DFT results

Rb2ThCl6 [#164]
functional: r2SCAN+rVV10
mean atomic volume: 30.7 Å³/atom

Rb2PdH6 [#225]
functional: r²SCAN
mean atomic volume: 17.2 Å³/atom

LiBeSb [P63mc]
functional: r²SCAN
mean atomic volume: 16.9 Å³/atom
experimental value: volume = 16.78 Å³/atom (diffraction)

PdSO3 [#11]
functional: optB86b-vdW
mean atomic volume: 14.4 Å³/atom

PtPS [#14]
functional: r²SCAN
mean atomic volume: 17.8 Å³/atom

Sb2Se2S [R-3m]
functional: r²SCAN
mean atomic volume: 27.2 Å³/atom

BiAuS2 [#227]
functional: r2SCAN+D4
mean atomic volume: 21.6 Å³/atom

Ba2AgBi [#225]
functional: r²SCAN
mean atomic volume: 37.3 Å³/atom

Zn(NH3)CN2 [#19]
functional: r2SCAN+rVV10
mean atomic volume: 10.4 Å³/atom

Na3NbO4 [#12]
functional: r²SCAN
mean atomic volume: 12.1 Å³/atom
experimental value: volume = 12.16 Å³/atom (20 K, diffraction)

Li3MgSi2 [#160]
functional: r²SCAN
mean atomic volume: 17.2 Å³/atom

LiSmP4O12 [#15]
functional: r²SCAN
mean atomic volume: 12.6 Å³/atom
experimental value: volume = 12.56 Å³/atom (298 K, diffraction)